When unstrained Cs2AgAuCl6 (K7_6, I4/mmm) is measured, a = 7.39, c = 11.03 Å.
Q: What does PBEsol give for double perovskite Cs2AgAuCl6 (space group I4/mmm, tetragonal) (+0.8% uniaxial strain parallel to [001])?
A: The a-axis lattice constant is 7.188 Å, the cell parameter along the c axis is 11.07 Å, the D_calc is 4.547 g cm⁻³, the mean nearest-neighbour (NN) spacing is 2.598 Å, the shortest Cl–neighbor distance in the first coordination shell is 2.330 Å and the longest Cl–X distance (X = first-shell neighbor) is 2.365 Å.

Q: What does vdW-DF2 give for CaZn7O12 (space group Im-3, cubic)?
A: The DOS within ~0.4 eV of EF is 0.815 states/eV per atom.

Task: estimate the PET-OMAD-S (machine-learned potential) result for Ti3ZrIn2C2 (space group P-3m1, trigonal).
Answer: E_form -0.74 eV per atom

In experiments on C28H18N2O2 (P21/c) at ambient pressure, the volume is 9.75 Å³/atom (296 K, diffraction).
Q: What does rVV10 give for C28H18N2O2 (space group P21/c) (at 4.5 GPa)?
A: The cell volume per atom is 7.9 Å³/atom.

Task: estimate the r²SCAN+rVV10 result for La4SnPbO10 (space group P2/m, monoclinic) (+4.5% [010] uniaxial strain, lateral dimensions fixed).
Answer: harmonic average of the effective mass of holes over crystal directions 1.919 m_e, E_strain 25.25 meV per atom and uniaxial tensile stress (negative in compression) 12.48 GPa

Task: estimate the PET-MAD-S 1.6+D3(BJ) (machine-learned potential) result for C3H9ClSn (space group P2_1/m, monoclinic) (at 2 gigapascals).
Answer: cell volume per atom 10.1 Å³/atom

Q: What does PBEsol give for Cs2RbNbOF5 (space group I4mm) (+2% biaxial strain in the (100) plane)?
A: The DOS within ~0.2 eV of EF is 0.549 states/eV per atom, the E_strain is 1.734 meV per atom and the ⟨σ∥⟩ (tension positive) is 0.830 GPa.

Q: What does HSE06 give for Ru3GaC (space group Pm-3m, cubic)?
A: The theoretical VBM–CBM gap is 0.00 eV.